Calculations on Cs₂CdGeCl₆ in Fm-3m, no. 225 with optB88-vdW yield a theoretical energy gap of 1.82 eV.
With PET-OMAD-S (machine-learned potential), we obtain for Ag₂CdSiSe₃Te in Cm, no. 8 (+3% biaxial strain in the (100) plane, other dimensions held) a ΔE vs. the undeformed cell of 15.81 meV atom⁻¹ and a half-trace of the in-plane stress tensor (compression negative) of 3.024 GPa.
With HSE06, we obtain for SiGeN2O in P1 (+0.75% biaxial strain in the (001) plane) a volume per atom of 12.4 Å³ per atom.
With r2SCAN+D3(BJ), we obtain for InAlS₃ in C2/m, no. 12 an electron effective mass of 0.30 m_0.
With SCAN, we obtain for rocksalt SrO a volume per atom of 17.2 Å³ per atom. When it is measured, the volume is 17.19 Å³/atom (298 K, diffraction).
Calculations on MnFePt₂Ni₈ in C2/m, no. 12 with HISS yield a N(E) within ~0.4 eV of EF of 0.230 states/eV per atom, a spin polarization near the Fermi level of -16.34 % and a largest atomic spin magnetic moment of 4.380 Bohr magnetons.
Calculations on Cs2AgCl in P4/mmm with rVV10 (remark: doubtful: it includes the strain energy of another functional's geometry) yield an E_form of -1.10 eV per atom.
With r²SCAN, we obtain for NiCu₂Pt in P4/mmm, no. 123 a bulk modulus of 203 GPa.
With PBEsol, we obtain for HfSnO4 in I-4m2 (+0.8% biaxial strain in the (110) plane) (remark: without LO-TO splitting) a highest optical phonon frequency at Γ of 708 cm⁻¹.
With LDA, we obtain for NbPtGa in F-43m, no. 216 (+2% uniaxial strain along [001], other dimensions held) a ΔE vs. the undeformed cell of 5.327 meV atom⁻¹ and an axial stress under uniaxial loading (tensile positive) of 4.936 GPa.
Calculations on Zr₂Ge in P4/nmm, no. 129 with HSE12s yield a volume per atom of 20.1 Å³ per atom.
Calculations on LiMoOsAl in F-43m, no. 216 (-1.2% biaxial strain in the (001) plane) with r²SCAN yield a crystal density of 9.758 g/cc, an avg. NN distance rNN of 2.606 Å, a minimum first-shell coordination distance d_min of Li of 2.606 Å, a largest Li–ligand distance in the first coordination shell of 2.606 Å and a perpendicular strain ε⊥ along the (001) normal of 1.367 %.